Within DFT-PBEsol, Ag2HgSnSTe3 (Cm) (at 6 GPa) is found to have a lattice constant a of 8.462 Å, a b of 8.729 Å, a lattice parameter c of 7.085 Å, a volumetric mass density of 7.564 g cm⁻³, an average distance from each atom to its closest neighbor of 2.529 Å and a d$_{min}$(S–first shell) of 2.389 Å.
AgCdI$_{3}$ (C2/m) was studied in DFT-PBEsol, where its volumetric mass density equals 5.781 g cm⁻³, its average distance from each atom to its closest neighbor equals 2.805 Å, its lattice constant a equals 18.65 Å, its b equals 4.368 Å, its lattice parameter c equals 8.662 Å and its interaxial angle β in the conventional cell equals 101.9 deg.
Sc$_{3}$CuO$_{6}$ (P-1) (on the lattice of Gd3CuO6) was studied in M06-2X, where its calculated smallest direct gap equals 5.335 eV.
Within DFT-HSE06, Cd$_{4}$HgSe$_{2}$Te$_{3}$ (Imm2) is found to have a calculated smallest direct gap of 0.928 eV.
aluminium nitride (Fm-3m) (-3.6% biaxial strain in the (001) plane) was studied in r²SCAN+D3(BJ)-ATM, where its calculated band gap E$_{g}$ equals 5.48 eV. Experimentally, unstrained AlN (wurtzite, P63mc) has a band gap of 6.2 eV (300 K, direct).
Within DFT-r2SCAN, wolframite-type GaTaO4 (P2/c) (+2.4% biaxial strain in the (001) plane) is found to have a calculated band gap E$_{g}$ of 4.04 eV. In the lab, unstrained GaTaO4 (P2/c) shows a band gap of 4.61 eV (powder, diffuse reflectance).
Within DFT-PBEsol, LiHfPtTl (F-43m) is found to have a direction-averaged hole mass m$_{h}$ (harmonic mean) of 0.484 m₀, a modulus of rigidity (Hill average) of 58.14 GPa, an E$_{Hill}$ of 152.4 GPa, an elastic tensor component C$_{11}$ of 174.3 GPa and an elastic tensor component C$_{12}$ of 114.5 GPa.
Hf$_{4}$CB$_{3}$ (P4/mmm) was studied in DFT (LDA), where its E$_{f}$ equals -0.57 eV atom⁻¹.